Calculated properties

Compound	Space group	Method	Result	measured
rock-salt silver chloride	Fm-3m, #225	SCAN	theoretical Eg 1.40 eV	band gap 3.25 eV (NaCl-type, single crystal, indirect, optical absorption)
α-dicobalt silicide	-	r2SCAN+D3	lattice parameter a 4.821 Å; b-axis length 3.689 Å; cell length c 6.935 Å	a = 4.918, b = 3.738, c = 7.109 Å (diffraction, on the paper's own axes)
α-gallium telluride	-	vdW-DF-cx	cell volume per atom 29.8 Å³ per atom	volume 29.94 Å³/atom (diffraction)
HgTe	F-43m	OFR2	cell volume per atom 34.6 Å³ per atom	volume 34.01 Å³/atom (diffraction)
YSAG (yttrium scandium aluminum garnet)	-	r²SCAN	lattice parameter a 12.336 Å	a = 12.271 Å (garnet)
Au1 Si3 Sr1	I4mm, #107	LDA	heat of formation -0.48 eV atom⁻¹	-
Ag2 Nb1 P2 S8	Pnma, #62	B3LYP	heat of formation -0.47 eV atom⁻¹	-
Cu1 Rb1 S3 Zr1	Cmcm, #63	LDA	lattice parameter a 3.679 Å; b-axis length 14.241 Å; cell length c 9.610 Å	a = 3.76 Å (single crystal, 293 K, single-crystal X-ray diffraction, on the paper's own axes)
La3Te4	I-43d	optB86b-vdW	longitudinal velocity of sound 3.65 km s⁻¹; transverse sound velocity vt 1.97 km s⁻¹; Debye temperature 206 K	Debye temperature 205 K (calorimetric, low-temperature heat capacity)
Ce6 S17 Si4	P-1, #2	r²SCAN	magnetic moment per atom 0.07 μ_B/atom	-
thallium bismuth telluride	R-3m, #166	vdW-DF3-opt2	heat of formation -0.28 eV atom⁻¹	-
rock-salt thulium arsenide	Fm-3m, #225	RPBE	cell volume per atom 24.3 Å³ per atom	volume 23.28 Å³/atom (diffraction)